Simulation summary

monoclinic Sr$_{2}$RuCuZn$_{6}$ intermetallic (space group C2/m) was studied in DFT-PBEsol, where its volume equals 20.1 Å³/atom.

tetragonal Ti$_{2}$Cr intermetallic (space group I4/mmm) (biaxial ε$_{∥}$ = +1.5%, (001) plane) was studied in MACE-MPA-0 (machine-learned potential), where its volume equals 15.1 Å³/atom.

cubic Y$_{2}$SbTe (space group Fd$\bar{3}$m) was studied in DFT-r2SCAN, where its electronic density of states near the Fermi level (within about 0.4 eV) equals 0.372 states/eV per atom.

Within DFT-PBEsol, rhombohedral In$_{4}$Al$_{3}$P$_{6}$Sb (space group R3m) (in the In$_{4}$Ga$_{3}$P$_{6}$Sb lattice) is found to have a harmonic mean of the directional hole effective masses of 0.262 m_e, a G$_{VRH}$ of 34.62 GPa, an E$_{VRH}$ of 89.18 GPa, a C$_{11}$ of 122.6 GPa and a C$_{12}$ of 46.55 GPa.

In3GaAl2As6 (space group C222) was studied in DFT-r2SCAN, where its ΔH$_{f}$ equals -0.47 eV atom⁻¹.

In experiments on NaAlSiO4 (P32), the volume is 13.44 Å³/atom (300 K, diffraction). Within SevenNet-l3i5 (machine-learned potential), tetragonal NaAlSiO$_{4}$ (space group I$\bar{4}$) (I$\bar{4}$-type order, 100% pairs of dissimilar atoms) is found to have a volume of 13.8 Å³/atom.

Within DFT-r2SCAN, monoclinic Co$_{5}$Mn$_{2}$ intermetallic (space group C2/m) (in the Co$_{5}$Pd$_{2}$ lattice) is found to have a net spin moment of 2.32 Bohr magnetons per atom.

rhombohedral CaSiCl$_{6}$ (space group R$\bar{3}$) was studied in DFT-HSE06, where its calculated band gap equals 4.91 eV.

rhombohedral Hg$_{3}$Cd$_{2}$S$_{5}$ (mercury cadmium sulfide) (space group R3m) was studied in rev-vdW-DF2, where its ΔH$_{f}$ equals -0.28 eV atom⁻¹.

Within DFT-r2SCAN, V5IrSi2 (space group P-4m2) is found to have a ΔH$_{f}$ of -0.65 eV atom⁻¹.

Within DFT-r2SCAN, trigonal HfVMo$_{2}$N$_{4}$ (hafnium vanadium molybdenum nitride) (space group P3m1) (biaxial ε$_{∥}$ = -1%, (0001) plane) is found to have an energy relative to the unstrained structure of 3.828 meV/atom and a mean in-plane stress (negative in compression) of -6.042 GPa.

orthorhombic GeH$_{3}$Cl (space group Cmc2$_{1}$) (biaxial ε$_{∥}$ = +1%, (001) plane) was studied in rVV10, where its volume equals 15.6 Å³/atom.

SrPdCuZn (space group R3m) was studied in DFT-PBEsol, where its ΔH$_{f}$ equals -0.36 eV atom⁻¹.

Within TPSS, orthorhombic Zr$_{3}$TiO$_{8}$ (zirconium titanium oxide) (space group Pmm2) (remark: doubtful) is found to have an electron effective mass m* of 2.60 m_e.

Within MACE-MPA-0 (machine-learned potential), NbPt (space group P2/m) is found to have a G$_{VRH}$ of 90.12 GPa, an E$_{VRH}$ of 239.0 GPa, a Voigt-Reuss-Hill Poisson ratio ν$_{VRH}$ of 0.326, a longitudinal wave velocity of the polycrystalline aggregate of 4.912 km s⁻¹, a transverse elastic wave velocity in the polycrystal of 2.495 km s⁻¹ and a Debye temperature derived from elastic moduli of 326.9 K.

cubic KBaP (potassium barium phosphide) (space group F$\bar{4}$3m) (biaxial ε$_{∥}$ = -1.2%, (110) plane) was studied in DFT-r2SCAN, where its calculated min. direct gap equals 1.540 eV.